Calculated properties

r2SCAN run on strontium lanthanum niobium oxide Sr2LaNbO6 (No. 12) finished: band gap pressure coefficient = 11.4 meV/GPa, theoretical bandgap volume deformation potential α_V = -1.48 eV, B = 131 GPa
r2SCAN run on AgSeO4 (No. 15) finished: band gap pressure coefficient = 20.9 meV/GPa, theoretical bandgap volume deformation potential α_V = -0.34 eV, theoretical derivative of the smallest direct gap with respect to ln V = -0.71 eV, logarithmic derivative of the magnetic moment with respect to volume = 0.04, B = 16.4 GPa
r2SCAN run on olivine-type Mg2GeSe4 finished: band gap pressure coefficient = -15.4 meV/GPa, theoretical bandgap volume deformation potential α_V = 0.73 eV, theoretical derivative of the smallest direct gap with respect to ln V = 0.99 eV, B = 47.3 GPa
r2SCAN run on hafnium niobium oxide HfNbO4 (No. 109) finished: band gap pressure coefficient = -10.6 meV/GPa, theoretical bandgap volume deformation potential α_V = 2.45 eV, theoretical derivative of the smallest direct gap with respect to ln V = 2.37 eV, logarithmic derivative of the magnetic moment with respect to volume = 0.36, B = 231 GPa
r2SCAN+rVV10 run on C3H7O2N (No. 2) finished: band gap pressure coefficient = 52.2 meV/GPa, theoretical bandgap volume deformation potential α_V = -0.52 eV, theoretical derivative of the smallest direct gap with respect to ln V = -1.32 eV, B = 9.9 GPa
r2SCAN+U run on Li3Ni2SbO6 (No. 12) finished: band gap pressure coefficient = 28.5 meV/GPa, theoretical bandgap volume deformation potential α_V = -3.38 eV, theoretical derivative of the smallest direct gap with respect to ln V = -3.48 eV, logarithmic derivative of the magnetic moment with respect to volume = 0.00, B = 119 GPa
r2SCAN+rVV10 run on Ba3Se2S (No. 164) finished: band gap pressure coefficient = -37.0 meV/GPa, theoretical bandgap volume deformation potential α_V = 1.57 eV, theoretical derivative of the smallest direct gap with respect to ln V = 2.04 eV, B = 42.5 GPa
r2SCAN+U run on cobalt tantalum oxide Co4Ta2O9 (No. 165) finished: band gap pressure coefficient = -12.5 meV/GPa, theoretical bandgap volume deformation potential α_V = 2.24 eV, theoretical derivative of the smallest direct gap with respect to ln V = 2.28 eV, logarithmic derivative of the magnetic moment with respect to volume = 0.10, B = 179 GPa; vs expt.: bulk modulus 170.6 GPa (equation-of-state fit to high-pressure cell volumes)
r2SCAN run on copper indium fluoride CuInF6 (No. 148) finished: band gap pressure coefficient = 26.4 meV/GPa, theoretical bandgap volume deformation potential α_V = -0.92 eV, theoretical derivative of the smallest direct gap with respect to ln V = -1.42 eV, logarithmic derivative of the magnetic moment with respect to volume = -0.08, B = 34.8 GPa
r2SCAN+rVV10 run on C2H8N4O4Se (No. 2) finished: band gap pressure coefficient = -100 meV/GPa, theoretical bandgap volume deformation potential α_V = 1.68 eV, theoretical derivative of the smallest direct gap with respect to ln V = 0.84 eV, B = 16.8 GPa
r2SCAN+rVV10 run on PaOBr3 (No. 12) finished: band gap pressure coefficient = -14.5 meV/GPa, theoretical bandgap volume deformation potential α_V = 0.24 eV, theoretical derivative of the smallest direct gap with respect to ln V = 0.11 eV, B = 16.8 GPa
r2SCAN run on SrCaYRuO6 (No. 7) finished: band gap pressure coefficient = -2.9 meV/GPa, theoretical bandgap volume deformation potential α_V = 0.44 eV, theoretical derivative of the smallest direct gap with respect to ln V = 0.35 eV, logarithmic derivative of the magnetic moment with respect to volume = 0.10, B = 151 GPa